ZnF2, (001) film, about 8 Å thick, with Mg for the outermost Zn | LDA | E$_{vac}$ − E$_{CBM}$: 3.42 eV
monoclinic O7 Sc2 Ti2 in C2/m, No. 12 | LDA | average ε$_∞$: 4.719
InBr3 in C2/m, sheet, 1 layer | PBEsol+D3 | computed smallest direct gap: 2.907 eV
orthorhombic Fe1 Mn1 P2 in Pmn2$_1$, No. 31 | GGA-PBE | total magnetic moment per atom: 0.23 μB per atom
tetragonal Ge3 Pb1 Si2 in I-4m2, No. 119 | GGA-PBEsol | mean atomic volume: 24.3 Å³/atom
NbMo3N4 in P-6m2, W substituting for Nb, 1 in 4 | GGA-PBEsol | electronic density of states near the Fermi level (within about 0.4 eV): 0.361 states/eV per atom
Mn2Fe3 in C2/m, (001) surface, 8.8 Å film | GGA-PBEsol | WF: 4.12 eV
monoclinic ZrO$_2$ in P2$_1$/c, No. 14, neutral Zr-site vacancy, 24-atom cell | GGA-PBEsol | average nearest-neighbor outward relaxation at the defect site: 0.218 Å | maximum displacement of a host atom from its unrelaxed position: 0.755 Å
hexagonal Mo1 S4 Ta1 in P-6m2, No. 187, As on the S site (next to 3 Ta), 1 in 16 | rev-vdW-DF2 | electronic density of states near the Fermi level (within about 0.4 eV): 0.368 states/eV per atom
monoclinic Ni1 Pd3 Pt2 Si3 in Pm, No. 6 | LDA | electronic density of states near the Fermi level (within about 0.4 eV): 0.243 states/eV per atom
Si5GeC2 in P-42m | PET-OMAD-S (machine-learned potential) | Voigt–Reuss–Hill shear modulus: 68.34 GPa | Young's modulus E in the Hill approximation: 173.8 GPa | ν (Hill average): 0.272 | Vickers hardness predicted by an empirical model: 10.32 GPa | longitudinal acoustic velocity (polycrystalline average): 8.088 km/s | polycrystalline shear wave velocity: 4.530 km/s
bcc Fe in Im-3m, Zn substituting for Fe, 12.5% Zn | GGA-PBEsol | electronic density of states near the Fermi level (within about 0.4 eV): 0.793 states/eV per atom | spin polarization around the Fermi energy: 5.77 % | net spin magnetisation per cell: 15.87 μ_B | highest spin magnetic moment among all atomic sites: 2.275 μ_B
cubic In in Fm-3m, No. 225, neutral single vacancy, 27-atom cell | GGA-PBE | average nearest-neighbor outward relaxation at the defect site: -0.053 Å | maximum displacement of a host atom from its unrelaxed position: 0.053 Å
hcp Cu(10-11) slab, 5.9 Å film | GGA-PBEsol | surface formation energy: 2.09 J/m^2 [lab value: Cu (Fm-3m): mean surface energy 1.65 J/m² (solid-vapour)]
Sb4Se3S3, sheet | SCAN | E$_{vac}$ − E$_{CBM}$: 4.35 eV
SnC2Si9 in Cm | GGA-PBEsol | computed electronic band gap: 0.00 eV
rhombohedral In1 N5 Sc4 in R-3m, No. 166, C on the N site (site 3 of 3), 1 in 15 | r²SCAN | a-axis length: 3.228 Å | lattice parameter c: 39.24 Å | average bond length at the dopant site (6 nearest neighbors): 2.283 Å | change in cell volume per atom: 0.803 %
monoclinic Ni1 Pd1 Si2(100) slab in P2$_1$, No. 4, 9.0 Å film | GGA-PBEsol | surface formation energy: 1.11 J/m^2
Nb3CP2 in R32, Se substituting for P, 1 in 8 | GGA-PBEsol | a-axis length: 5.618 Å | lattice parameter c: 9.464 Å | average bond length at the dopant site (6 nearest neighbors): 2.527 Å | change in cell volume per atom: 0.875 %
alpha-WP$_2$(100) slab, 14.8 Å film | GGA-PBEsol | WF: 4.70 eV
orthorhombic O4 Ti1 Zr1 in P2$_1$2$_1$2, No. 18 | HSE03 | computed smallest direct gap: 3.963 eV [lab value: O4 Ti1 Zr1 (alloy, Pbcn): band gap 3.65 eV (diffuse reflectance at room temperature)]
Hf1 S6 Sn2, sheet | GGA-PBE | a-axis length: 3.676 Å | cell length b: 9.801 Å | average nearest-neighbor distance: 2.575 Å | out-of-plane distance between the outermost atoms: 2.957 Å | Hf–neighbour distance averaged over the 6 closest atoms: 2.575 Å
trigonal Al1 Cu1 Ni1 in P3m1, No. 156, neutral antisite Cu on the Ni sublattice, 27-atom cell | RPBE | electronic density of states near the Fermi level (within about 0.4 eV): 0.538 states/eV per atom
orthorhombic N6 Nb2 Ta1 V3 in Amm2, No. 38 | GGA-PBE (remark: doubtful: it includes the strain energy of another functional's geometry) | enthalpy of mixing ΔH$_{mix}$ from the P-62m end members TaNb$_5$N$_6$ and TaV$_5$N$_6$: 11.12 meV atom⁻¹
monoclinic Si9 Sn1 in Cm, No. 8, neutral Si-site vacancy (site 3 of 9), 30-atom cell | r²SCAN | average nearest-neighbor outward relaxation at the defect site: -0.581 Å | maximum displacement of a host atom from its unrelaxed position: 2.177 Å
TiSi2, (001) film, about 7 Å thick | GGA-PBEsol | a-axis length: 3.522 Å | cell length b: 13.37 Å | average nearest-neighbor distance: 2.453 Å | out-of-plane distance between the outermost atoms: 5.526 Å
In2Ga3AlSb6 in Cm | r²SCAN | density: 5.345 g/cm³ | average nearest-neighbor distance: 2.686 Å | a-axis length: 23.00 Å | cell length b: 4.426 Å | lattice parameter c: 7.300 Å | conventional unit-cell parameter β: 90.02 deg
triclinic Cd4 Hg2 S3 Se3 in P1, No. 1, neutral Cd-site vacancy (site 4 of 4), 24-atom cell, from the pure elements | r²SCAN | ΔE$_f$: 3.89 eV
hexagonal S2 W1 in P6$_3$/mmc, No. 194, sheet, 4 layers | PBE+D3(BJ) | average nearest-neighbor distance: 2.408 Å | out-of-plane distance between the outermost atoms: 21.41 Å | average spacing between adjacent layers: 6.087 Å
tetragonal Cu2 Te2 Tl1 in I4/mmm, No. 139 | GGA-PBEsol | a-axis length: 3.915 Å | lattice parameter c: 15.33 Å | density: 8.292 g/cm³ | average nearest-neighbor distance: 2.776 Å | minimum distance between any two atoms: 2.598 Å [lab value: c = 15.21 Å (single crystal, single-crystal X-ray diffraction)]
phenacite-type Ge$_3$N$_4$, Al on the Ge site, 1 in 12 | GGA-PBE (remark: doubtful) | net spin magnetisation per cell: 0.176 μ_B | highest spin magnetic moment among all atomic sites: 0.150 μ_B
ZnTe in F-43m, Cl substituting for Te, 1 in 16 | GGA-PBE | substitutional energy: 0.61 eV